First-principles data

* Mg<sub>4</sub>Ga<sub>4</sub>P<sub>3</sub>N (space group I4mm): GGA-PBEsol (remark: doubtful: the cell and its end members may not have kept one structure) enthalpy of mixing ΔH<sub>mix</sub> from the P4/nmm end members MgGaN and MgGaP 66.48 meV/atom
* MgCN<sub>2</sub> (magnesium cyanamide) (space group R-3m), uniaxial [0001] strain of +1%: HSE strain averaged over the two transverse directions -0.283 %
* Co (cobalt) (space group Pm-3n): r2SCAN+rVV10 V/N 10.8 A^3/atom; vs measured: Co (Fm-3m): volume 11.13 Å³/atom (diffraction)
* AgCuAl (space group I4mm): r²SCAN (remark: doubtful: it relaxed to a cell whose proportions differ from the given one's by over 8%) second-order elastic constant C<sub>44</sub> 84.75 GPa
* InAl4NAs4 (space group Imm2): r²SCAN theoretical electronic band gap 1.04 eV
* YbNi<sub>4</sub>Cd (space group F-43m), -3% biaxial strain in (111), no Poisson relaxation: HISS theoretical electronic band gap 0.00 eV
* VMn<sub>3</sub>Ga<sub>2</sub>C<sub>2</sub> (space group P3m1): GGA-PBEsol density of states within about 0.2 eV of the Fermi energy 0.581 states/eV per atom, spin polarization P close to the Fermi level -12.11 %, VRH shear modulus G 111.1 GPa, Hill Young's modulus E<sub>H</sub> 279.6 GPa, second-order elastic constant C<sub>11</sub> 325.9 GPa, second-order elastic constant C<sub>12</sub> 113.1 GPa
* Ba<sub>2</sub>TcH<sub>7</sub> (space group Cm): HISS+SOC V/N 14.1 A^3/atom
* RbBiO<sub>2</sub> (space group C2/c): r²SCAN formation energy per atom -1.47 eV/atom
* Ta5Pb (space group Cmmm): r²SCAN wavenumber of the lowest-lying optical phonon at the Brillouin zone centre (negative if imaginary) 64.62 1/cm
* Ge<sub>5</sub>C<sub>3</sub> (space group R3m): r²SCAN (remark: without LO-TO splitting) highest optical phonon frequency at Γ 1004 1/cm
* MnCo2Ge (space group Fm-3m), at 5 GPa: GGA-PBEsol wavenumber of the lowest-lying optical phonon at the Brillouin zone centre (negative if imaginary) 233.5 1/cm
* Sn4SSeTe2 (space group Pm), on the lattice of Ge4SSeTe2: r2SCAN+rVV10 (remark: without LO-TO splitting) highest optical phonon frequency at Γ 268 1/cm
* Pb3SnS2Te2 (space group P3m1), at 6 GPa: r2SCAN+SOC density of states within about 0.2 eV of the Fermi energy 0.381 states/eV per atom
* BeCN<sub>2</sub> (space group I-4m2), at a pressure of 2.5 GPa: HSE V/N 9.3 A^3/atom
* Ba2Ca2As2O (space group I4/mmm): GGA-PBEsol (remark: without LO-TO splitting) highest optical phonon frequency at Γ 326 1/cm